Computed values

AuSn in P21/m | PET-MAD-S 1.6 (machine-learned potential) | average volume per atom 22.3 A^3/atom; vs lab value: AuSn (P63/mmc): volume = 22.35 Å³/atom (diffraction)
FeNi2Te3 in No. 167 | r2SCAN+rVV10 | average volume per atom 18.8 A^3/atom
ZrNbGaC in No. 186 | hybrid DFT (HSE06) | average volume per atom 15.4 A^3/atom
BaZnS2O8 in No. 148 | DFT (PBEsol) | average volume per atom 12.5 A^3/atom
Cu10AgAu in C2/m | r2SCAN+SOC | average volume per atom 12.5 A^3/atom
LiInSSe in No. 24, -3% [100] uniaxial strain | PET-MAD-S 1.6 (machine-learned potential) | average volume per atom 24.3 A^3/atom
V6Mo3Mn2Cr in Cmmm | SevenNet-0 (machine-learned potential) | average volume per atom 13.2 A^3/atom
titanium phosphide (TiP) in No. 187 | hybrid DFT (HSE06) | average volume per atom 15.5 A^3/atom
MoFe3Si2 in P4/mmm, -0.8% uniaxial strain along [001] | DFT (PBEsol) | average volume per atom 10.9 A^3/atom
Fe2AlGaGe2 in No. 99 | HISS | average volume per atom 13.8 A^3/atom
YNbAl4 in F-43m | hybrid DFT (HSE06) | average volume per atom 17.8 A^3/atom
Ga4P2AsSb in Pmm2 | PET-MAD-S 1.6 (machine-learned potential) | average volume per atom 22.9 A^3/atom